DFT results

## Pb3CdSn2S6 in Cmmm, -0.75% biaxial strain in the (100) plane
DFT-PBEsol results
average volume per atom: 23.8 A^3/atom

## InS in Pnnm
MACE-MPA-0 (machine-learned potential) results
remark: doubtful: it relaxed to a cell whose proportions differ from the given one's by over 8%
average volume per atom: 24.9 A^3/atom
measured: volume 23.29 Å³/atom (diffraction)

## TiPbO3 in Amm2
MACE-MPA-0 (machine-learned potential) results
average volume per atom: 13.1 A^3/atom
measured: TiPbO3 (P4mm): volume 12.67 Å³/atom (158 K, diffraction)

## cubic CoSe2 in Pa-3
PET-MAD-S 1.6 (machine-learned potential) results
average volume per atom: 16.4 A^3/atom
measured: volume 16.76 Å³/atom (diffraction)